First-principles data

| Compound | Space group | Case | Method | Remark | Result | measured |
|---|---|---|---|---|---|---|
| TaGeSe2 | P-6m2 | - | LAK | - | formation energy -0.39 eV per atom | - |
| ordered Mg0.2Hg0.4Zn0.4S | Imm2, no. 44 | - | r²SCAN | - | mean electron effective mass 0.17 electron masses | - |
| antiperovskite Mg3NBi | - | - | r²SCAN | - | formation energy -0.66 eV per atom | - |
| Cu2Au2Ag | C2/c, no. 15 | +1.5% (001) biaxial strain | HSE | - | calculated band gap 0.00 eV | - |
| HgZn2Te3 | C2, no. 5 | - | GGA-PBEsol | - | bulk modulus 44 GPa | - |
| niobium monophosphide | Cmcm, no. 63 | - | HSE | - | volume 15.0 Å³ per atom | - |
| AgSeO3 | P21/m, no. 11 | +3% (001) biaxial strain | r²SCAN | - | volume 13.0 Å³ per atom | - |
| CaScSe2 | R-3m, no. 166 | - | HSE12s+SOC | - | density of states within about 0.2 eV of the Fermi level 0.396 states/eV per atom; mean Fermi velocity 5.596 10⁵ m/s | - |
| ordered InP0.2As0.4Sb0.4 | Imm2, no. 44 | +3.6% shear deformation between [100] and [001] | GGA-PBEsol | without LO-TO splitting | highest zone-center phonon frequency 305 cm⁻¹ | - |
| BaLaCu2As2 | P-3m1, no. 164 | - | HSE | - | calculated band gap 0.00 eV | - |
| ScSn | Cmcm, no. 63 | - | GGA-PBEsol | - | density of states within about 0.2 eV of the Fermi level 0.590 states/eV per atom; mean Fermi velocity 4.262 10⁵ m/s | - |
| MgCu2GeTe4 | I-42m, no. 121 | +4.5% (001) biaxial strain | r²SCAN | - | lowest optical phonon at the zone centre (negative if imaginary) 50.85 cm⁻¹ | - |
| ordered Sn0.5Ge0.2Si0.3 | Imm2, no. 44 | -1.6% (100) biaxial strain | MACE-MPA-0 (machine-learned potential) | - | energy relative to the unstrained cell 3.865 meV/atom; mean in-plane stress, positive in tension -1.414 GPa | - |
| Cu2Ga3 | P-3m1 | +2.25% uniaxial strain along [0001], other dimensions held | HSE | - | calculated band gap 0.00 eV | - |
| BaRhCoAs2 | I-4m2, no. 119 | - | r²SCAN | - | lattice constant a 3.950 Å; lattice constant c 13.08 Å; density 7.306 g/cm³; mean distance to the nearest neighbour 2.588 Å | - |
| ZrPb2S3Se3 | P3m1, no. 156 | - | HSE06+D3(BJ) | - | calculated band gap 0.29 eV | - |
| Li2GeSe3 | Imm2, no. 44 | - | LDA | without LO-TO splitting | highest zone-center phonon frequency 386 cm⁻¹ | - |
| Al3PBi2 | P3m1, no. 156 | - | LAK | - | volume 29.3 Å³ per atom | - |
| CdGeTeO6 | P312, no. 149 | - | LDA | - | hole mass (harmonic mean over directions) 1.043 m_e | - |
| Ba3SSe2 | Immm, no. 71 | - | GGA-PBEsol | - | mean electronic relative permittivity 5.335; long-wavelength refractive index (mean over directions) 2.310 | - |
| orthorhombic barium lead oxide | - | - | r²SCAN | - | calculated band gap 0.29 eV | - |
| Ba2La2O2Se2S | C2/m, no. 12 | - | r²SCAN | - | mean distance from S to its 5 nearest neighbours 3.053 Å; mean distance from Se to its 5 nearest neighbours 3.297 Å | - |
| GeSc2SeTe3 | R3m, no. 160 | - | r2SCAN+rVV10 | - | volume 28.6 Å³ per atom | - |
| BaAu2SnTe2Se2 | C2, no. 5 | - | optB88-vdW | doubtful: it includes the strain energy of another functional's geometry | formation energy -0.62 eV per atom | - |
| Sn7PbO12 | P1, no. 1 | - | mBEEF | doubtful: it includes the strain energy of another functional's geometry | energy of mixing from Pb2O3 and Sn2O3 in the P21/c structure 66.16 meV/atom | - |
| SrAgP | P63/mmc, no. 194 | - | GGA-PBEsol | - | volume 22.5 Å³ per atom | volume = 23.09 Å³/atom (diffraction) |
| Cs2KOI | P4/mmm, no. 123 | - | GGA-PBEsol | - | shear modulus (Hill average) 10.49 GPa; Young's modulus (Hill average) 26.35 GPa; elastic constant C11 35.23 GPa; elastic constant C12 6.26 GPa; elastic constant C13 10.37 GPa | - |
| CuScAl4O8 | R3m, no. 160 | - | HSEsol | - | bulk modulus 202 GPa | - |
| gamma-dimagnesium silicate | - | under uniaxial strain of -3% in the [111] direction | rigid-ion Morse (force field) | - | energy relative to the unstrained cell 7.398 meV/atom; uniaxial stress, positive in tension -8.057 GPa | - |
| PtCu | P63/mmc, no. 194 | - | LDA | - | density of states within about 0.4 eV of the Fermi level 0.512 states/eV per atom | - |
| TiPtSi | P63mc, no. 186 | - | PET-OMAD-S (machine-learned potential) | - | elastic Debye temperature 341.5 K | - |
| Ba3In4O9 | R-3, no. 148 | - | MACE-MPA-0 (machine-learned potential) | without LO-TO splitting | highest zone-center phonon frequency 617 cm⁻¹ | - |